Calculated properties

Compound & Space group & System & Method & Remark & Result & experiment \\
\hline
Mo$_{2}$Se$_{3}$Te & Cm & 2D form, 2 monolayers & LDA & - & cleavage energy 0.2 J/m² & - \\
Li2In5Ag & I4/mmm & - & PET-OMat-S (machine-learned potential) & - & bulk modulus K 39 GPa & - \\
hexagonal close-packed palladium(0001) surface & - & 9.1 Å slab & PBEsol & - & surface formation energy 1.6 J/m² & Pd (fcc, Fm-3m): mean surface energy = 2.1 J/m² \\
TaNbC2 & P-6m2 & (11-20) surface, 7.5 Å film & PBE & doubtful: it includes the strain energy of another functional's geometry & surface formation energy 2.6 J/m² & - \\
NiCu(001) surface & P4/nmm & 7.0 Å slab & PBEsol & - & vacuum work function 4.7 eV & - \\
cubic K$_{2}$Sn$_{2}$O$_{3}$ & - & Bi atom occupying a Sn lattice site (BiSn), 1/8 substitution & SevenNet-l3i5 (machine-learned potential) & - & substitution energy E$_{sub}$ 1.2 eV & - \\
Nb2AlN3 & C2/m & (100) surface, 4.7 Å film & PET-OMat-S (machine-learned potential) & - & surface formation energy 2.6 J/m² & - \\
ZrNiAl(10-10) surface & P-62m & 11.8 Å slab & PBEsol & - & ⟨d$_{NN}$⟩ 2.527 Å; extent of the slab's atomic coordinates along the surface normal 10.43 Å; minimum interatomic distance 2.423 Å & - \\
Sb$_{2}$Se$_{3}$ (antimony(III) selenide) & Pnma & 2D form, 2 monolayers & BLYP+D3 & - & E$_{vac}$ − E$_{VBM}$ 5.0 eV & Sb2Se3 (orthorhombic, Pbnm setting, Pnma): ionisation energy = 5.13 eV ((100) face, XPS valence band edge and secondary electron cut-off) \\
Ba$_{2}$Mg$_{3}$Hf$_{2}$Co$_{2}$ & P2/m & - & PET-OMat-S (machine-learned potential) & - & Debye temperature derived from elastic moduli 205.0 K & - \\
monoclinic yttrium niobate(010) surface & - & 5.5 Å slab & HSE06@PBE & - & E$_{vac}$ − E$_{VBM}$ 8.3 eV & - \\
KNaLi$_{6}$Pb$_{2}$O$_{8}$ & P1 & neutral Na self-interstitial ($\mathrm{Na_{i}}$), supercell of 36 atoms & r2SCAN & - & greatest distance moved by any host atom 1.199 Å & - \\
delta-WN & P-6m2 & (11-20) surface, 7.2 Å film & PBE & - & DOS near E$_{F}$ (about ±0.2 eV) 0.635 states/eV per atom & - \\
VOCl (vanadium(III) oxide chloride) & - & S atom occupying a Cl lattice site ($\mathrm{S_{Cl}}$) in a sheet, with 25% sulfur & PBE & - & DOS near E$_{F}$ (about ±0.4 eV) 0.643 states/eV per atom; spin polarisation near the Fermi level 95.14 %; total spin magnetic moment of the cell 7 μ_B; largest atomic spin magnetic moment 1.714 μ_B & - \\
SiGe & Iba2 & - & Tersoff (force field) & - & mean atomic volume 20 A^3/atom & - \\
NaLi$_{3}$C$_{2}$O$_{6}$ & C2/m & - & r2SCAN & doubtful: it includes the strain energy of another functional's geometry & formation energy -1.9 eV atom⁻¹ & - \\
chalcopyrite copper gallium selenide(110) surface & I-42d & 5.9 Å slab & PBE & - & electron affinity (EA) 4.7 eV & CuGaSe2 (I-42d): electron affinity = 4 eV \\
In (indium) & P6$_{3}$/mmc & (0001) surface, 13.6 Å slab & WC & - & theoretical band gap E$_{g}$ 0.0 eV & bulk In (phase not stated): band gap = 0 eV (a metal, no gap) \\
NiAl$_{4}$ & R-3m & - & PBE & - & cell length a 2.837 Å; unit-cell parameter c 32.16 Å & - \\
Hg2SnSe4 & C2 & - & PBE & - & cell length a 8.386 Å; cell parameter along the b axis 11.97 Å; unit-cell parameter c 5.929 Å; mass density 6.589 g/cc; ⟨d$_{NN}$⟩ 2.628 Å; avg. distance from Sn to its 4 NNs 2.591 Å & Hg2SnSe4 (thiogallate (defect chalcopyrite), I-4): density = 7.03 g/cm³ \\
MnFeAl$_{2}$Sn$_{2}$ & P-4m2 & - & PET-OMat-S (machine-learned potential) & - & bulk modulus K 78 GPa & - \\
PbBr$_{2}$ (lead dibromide) & Pnma & 2D form, layer count 1 & LDA & - & E$_{vac}$ − E$_{VBM}$ 7.2 eV & - \\
Sc$_{3}$GaBAl$_{3}$N$_{8}$ & Pm & - & PET-OMat-S (machine-learned potential) & - & mean atomic volume 12 A^3/atom & - \\
In$_{3}$GaN$_{3}$As(11-20) surface & P3m1 & 3.6 Å slab & r2SCAN+rVV10 & - & electron affinity (EA) 3.9 eV & - \\